| Formula | Symmetry | Case | Functional | Remark | Result | observed |
|---|---|---|---|---|---|---|
| ZrO₂ | P4₂/nmc, no. 137 | [100] axis strained uniaxially by +3% | GGA-PBEsol | without LO-TO splitting | highest zone-center phonon 638 cm-1 | unstrained ZrO2 (tetragonal, P42/nmc): highest zone-centre phonon = 648 cm⁻¹ (powder, Raman spectroscopy) |
| YIrGa5 | P4/mmm | - | GGA-PBEsol | - | resistivity at 300 K 18.2 μΩ cm | - |
| ScAgTe₂ | R3m, no. 160 | - | GGA-PBEsol | - | formation energy -0.76 eV/atom | - |
| ScSbSe | P4/nmm, no. 129 | - | WC | - | density of states within about 0.2 eV of the Fermi level 0.431 states/eV per atom | - |
| BiSBr | P2₁/m, no. 11 | +0.8% (100) biaxial strain | HSE06+D3 | - | longest distance from S to its first shell of neighbours 2.737 Å; strain normal to the (100) plane -1.378 % | - |
| K₂AgRhH₆ | P3̄m1, no. 164 | - | HSE06 | - | volume 15.5 Å³/atom | - |
| alpha-Ti | P63/mmc | - | AM05 | - | density of states within about 0.2 eV of the Fermi level 1.137 states/eV per atom; mean Fermi velocity 2.676 10⁵ m/s | - |
| AgAlTe₂ | Pmn2₁, no. 31 | - | r2SCAN+SOC | - | formation energy -0.35 eV/atom | - |
| TiZr₃Pd₂ | P4mm, no. 99 | - | TM | - | density of states within about 0.4 eV of the Fermi level 0.776 states/eV per atom | - |
| SrSnP | P2₁/m, no. 11 | - | MACE-MPA-0 (machine-learned potential) | - | highest zone-centre vibration of the computed cell 260.8 cm⁻¹ | - |
| ZrAgGe₂ | P4/nmm, no. 129 | - | BLYP | - | density of states within about 0.2 eV of the Fermi level 0.490 states/eV per atom | - |
| Ca₃At₂I₄ | P1̄, no. 2 | - | r2SCAN+D3(BJ) | - | hole mass (harmonic mean over directions) 0.696 m_e; highest zone-centre vibration of the computed cell 204.5 cm⁻¹; energy of mixing from CaAt2 and CaI2 in the P-3m1 structure 0.923 meV/atom | - |
| NaFeS3 | R-3 | -2% biaxial strain in the (0001) plane | PET-MAD-S 1.6 (machine-learned potential) | doubtful: it relaxed to a cell whose proportions differ from the given one's by over 8%; without LO-TO splitting | highest zone-center phonon 420 cm-1 | - |
| TaWV₂S₈ | Pmm2, no. 25 | +2.4% (010) biaxial strain | r2SCAN+D3(BJ) | - | magnetic moment 0.21 μB/atom | - |
| Pt₃AuInSn | P3m1, no. 156 | - | WC | - | theoretical band gap 0.00 eV | - |
| Fe2CoZn | P4mm | - | GGA-PBEsol | - | lowest optical phonon at the zone centre (negative if imaginary) 180.3 cm⁻¹ | - |
| SbTaO₄ | Cmc2₁, no. 36 | - | GGA-PBEsol | - | bulk modulus 78 GPa | - |
| KLaIn₂I₆ | R3, no. 146 | - | GGA-PBEsol | without LO-TO splitting | highest zone-center phonon 130 cm-1 | - |
| In₆Al₂Sb₅As₃ | Cm, no. 8 | - | r²SCAN | without LO-TO splitting | highest zone-center phonon 333 cm-1 | - |
| NbAu | Cmme | - | GGA-PBEsol | without LO-TO splitting | highest zone-center phonon 241 cm-1 | - |
| NbMoCu2Al4 | P-4m2 | - | r²SCAN | - | density of states within about 0.2 eV of the Fermi level 0.636 states/eV per atom | - |
| YZnGa₅ | P4/mmm, no. 123 | - | LDA | - | density of states within about 0.2 eV of the Fermi level 0.289 states/eV per atom | - |
| SrInAlTe₄ | P4/nbm, no. 125 | - | GGA-PBEsol | without LO-TO splitting | highest zone-center phonon 316 cm-1 | - |
| Cs₂RbWF₆ | Fm3̄m, no. 225 | - | PET-MAD-S 1.6 (machine-learned potential) | without LO-TO splitting | highest zone-center phonon 522 cm-1 | - |